First-principles data

WSeTe, ultrathin sheet / DFT (PBEsol) / calculated smallest direct gap 1.494 eV
monoclinic zirconium platinum sulfide ZrPtS$_{4}$ [P2/m, No. 10] / GW (G0W0@PBE) / calculated smallest direct gap 1.339 eV
ScInGa2O6 [R3] / HSE03 / calculated smallest direct gap 3.967 eV
monoclinic ordered Ga$_{0.75}$Al$_{0.25}$N [Pm, No. 6], at p = 16 GPa / GW (G0W0@PBE) / calculated smallest direct gap 4.320 eV [experimental value: Ga0.75Al0.25N (alloy, P63mc): band gap 3.95 eV (film, 106 nm, 300 K, spectroscopic ellipsometry)]
orthorhombic barium titanium oxide BaTiO$_{3}$ [Amm2, No. 38], uniaxial strain ε = +3% along [100] / DFT-LDA / calculated smallest direct gap 2.493 eV [experimental value: unstrained BaTiO3 (tetragonal, P4mm): smallest direct gap 3.13 eV (single crystal, 298 K, from k^2 extrapolation, optical absorption edge)]
LiKH2Te2 [#6], -1.6% strain applied along the [001] axis / HSE06@PBE / calculated smallest direct gap 3.091 eV
BiTaO4 [P-4m2] / HSE06 hybrid DFT / calculated smallest direct gap 2.453 eV [experimental value: BiTaO4 (P-1): band gap 3.06 eV (powder, UV-vis diffuse reflectance)]
CuAu-I Al$_{0.5}$Ga$_{0.5}$As / DFT (PBE) / calculated smallest direct gap 0.862 eV